With GGA-PBEsol, we obtain for Ge substituting for Ga in GaAlPSb (R3m) (1 in 7) a density of electronic states g(E) within roughly 0.4 eV on either side of the Fermi level of 0.145 states/eV per atom.

With r²SCAN+D3(BJ)-ATM, we obtain for orthorhombic In₂Al₂P₃As (Amm2, orthorhombic) a theoretical max. energy gap near EF of 1.680 eV and a theoretical HOMO-LUMO energy gap ΔEHL of 1.680 eV.

With HSE06@PBE, we obtain for a (001) film of caesium iodide (CsI) (thickness ~12 Å, K replacing the outermost Cs atoms) an EA of 1.92 eV.

In the lab, InP (F-43m) shows a formation enthalpy of -88.7 kJ/mol (298 K). Calculations on zinc blende indium monophosphide (F-43m, cubic) with PBE+D4 (remark: doubtful: it includes the strain energy of another functional's geometry) yield a heat of formation of -0.23 eV/atom.

With GGA-PBE, we obtain for the (11-20) surface of V2CO (R-3m) (7.3 Å film) a theoretical Eg of 0.00 eV.

Calculations on the (110) surface of L10 NiFe (P4/mmm) (7.0 Å film) with PET-OMat-S (machine-learned potential) yield a surface energy of 2.49 J m⁻².

Measurements on Cd0.5Zn0.5S0.5Se0.5 (wurtzite, P63mc) find a band gap of 2.45 eV (film, 300 K, optical transmission). With r²SCAN, we obtain for a neutral S vacancy in trigonal CdZnSSe (P3m1, trigonal) (calculated in a cell of 36 atoms) a theoretical max. energy gap near EF of 1.523 eV and a theoretical HOMO-LUMO energy gap ΔEHL of 1.523 eV.

In experiments on GaAs (phase not stated), the band gap is 1.42 eV (298 K, direct, intrinsic). Calculations on WZ gallium monoarsenide with PBE+D3 (remark: doubtful: the gap is so narrow that the bands may be crossed or inverted) yield a theoretical Eg of 0.06 eV.

In the lab, Fe2O3 (R-3c) shows a volume of 10.06 Å³/atom (diffraction). Calculations on rhombohedral diiron trioxide (Fe₂O₃) (R-3c, rhombohedral) with GGA-PBE yield a cell volume per atom of 8.9 Å3/atom.

Experiment gives CaAlF5 (C2/c) a = 8.712, b = 6.317, c = 7.349 Å (room-temperature structure refinement, on the paper's own axes). With GGA-PBE, we obtain for alpha-calcium pentafluoroaluminate (C2/c, monoclinic) a cell parameter a of 8.819 Å, a lattice constant b of 6.413 Å and a lattice constant c of 7.448 Å.

With SCAN, we obtain for hexagonal YAuGe (P6₃mc, hexagonal) (remark: doubtful) a density of electronic states g(E) within roughly 0.2 eV on either side of the Fermi level of 0.100 states/eV per atom.

Calculations on Co3Ag3Cu3In2Pd (P3m1) with GGA-PBE yield a magnetization M of 0.40 μB per atom.

Calculations on NiSi2 (I4/mcm) with r²SCAN yield a density of electronic states g(E) within roughly 0.2 eV on either side of the Fermi level of 0.251 states/eV per atom.

With GGA-PBEsol, we obtain for trigonal Ta₂Nb₂C₃N (P3m1, trigonal) a cell volume per atom of 10.8 Å3/atom.

With r²SCAN, we obtain for the rhombohedral ordered In₀.₅Al₀.₅P (11-20) surface (R3m, rhombohedral) (4.0 Å slab) an ionisation energy of 5.98 eV.

Calculations on a substitutional Se impurity at the S site (4-fold site) in rhombohedral lanthanum molybdenum sulfide (LaMo₆S₈) (R-3, rhombohedral) (substitution level 1/16) with GGA-PBE yield a substitution energy E_sub of 0.40 eV.

Calculations on monoclinic W₂MoReS₈ (Pm, monoclinic) with PET-OMat-S (machine-learned potential) (remark: doubtful: it includes the strain energy of another functional's geometry) yield a heat of formation of -0.70 eV/atom.

With PET-OMat-S (machine-learned potential), we obtain for trigonal Ta₂Nb₂CN₃ (P3m1, trigonal) a cell volume per atom of 11.2 Å3/atom.

Experiment gives AlN (P63mc) an ionisation energy of 9.5 eV (air-exposed epitaxial film, unchanged after sputter and anneal, synchrotron ARUPS). With RPBE, we obtain for the zinc blende aluminium nitride (110) surface (7.7 Å slab) an ionisation energy of 5.42 eV.

Calculations on ZrIn2N3 (Immm) with GGA-PBE yield a cell volume per atom of 13.5 Å3/atom.

Calculations on B substituting for Ge (site 3 of 5) in SiGe5N8 (Pm) (1 in 10) with AM05 (remark: doubtful: it includes the strain energy of another functional's geometry) yield a substitution energy E_sub of 0.44 eV.

With GGA-PBEsol, we obtain for a neutral Si vacancy (site 2 of 2) in tetragonal ordered Ge₀.₅Si₂.₅N₄ (I-4, tetragonal) (calculated in a cell of 28 atoms) a total spin moment per cell of 4 Bohr magnetons and a largest local spin magnetic moment μ_spin of 0.427 Bohr magnetons.

Calculations on the orthorhombic ZrPtSi₂ (010) surface (Pmc2₁, orthorhombic) (13.9 Å slab) with r²SCAN (remark: doubtful: it includes the strain energy of another functional's geometry) yield a surface energy of 2.45 J m⁻².

Calculations on the (101) surface of tetragonal tungsten hemiboride (W₂B) (I4/mcm, tetragonal) (5.4 Å slab) with GGA-PBEsol yield a mean nearest-neighbour (NN) spacing of 2.286 Å, a height difference between the highest and lowest nuclei in the film of 3.812 Å and a minimum atomic pair distance r_min of 2.267 Å.

With r²SCAN, we obtain for a substitutional vanadium impurity at the Ta site in tetragonal tantalum monophosphide (TaP) (I4₁md, tetragonal) (substitution level 1/18) a substitution energy E_sub of 0.52 eV.

Calculations on Mn substituting for W in WMoSi4 (P4/mmm) (1 in 4) with GGA-PBE yield a cell parameter a of 3.208 Å, a lattice constant c of 7.830 Å, an avg. dopant–NN distance (10 neighbors) of 2.584 Å and an atomic volume change ΔΩ/Ω0 of -1.520 %.

Calculations on TaNb3N4 (P-6m2) with GGA-PBE yield a density of electronic states g(E) within roughly 0.4 eV on either side of the Fermi level of 0.106 states/eV per atom.

In experiments on Cu2O (cuprite, Pn-3m), the electron affinity is 3.3 eV (approximate). With GGA-PBEsol, we obtain for the (111) surface of cuprite (red copper oxide) (4.9 Å slab) an EA of 4.44 eV.

In the lab, SnS2 (P-3m1) shows an electron affinity of 4.2 eV. Calculations on a sheet of berndtite (stannic sulfide) (P-3m1, trigonal) (layer count 2) with HSE06@PBE yield an EA of 4.98 eV.

With PBE+U, we obtain for elpasolite Rb₂NaCoF₆ a magnetization M of 0.40 μB per atom.

With r²SCAN+D3(BJ), we obtain for a sheet of monoclinic YCI (C2/m, monoclinic) (number of layers: 1) a cleavage energy of 0.25 J m⁻².

Calculations on a (110) film of ordered Sc₀.₅In₀.₅N (film thickness ~9 Å, {100}-oriented with respect to the parent cubic axes, Y in place of the outermost Sc) with GGA-PBE yield an electron work function of 3.26 eV.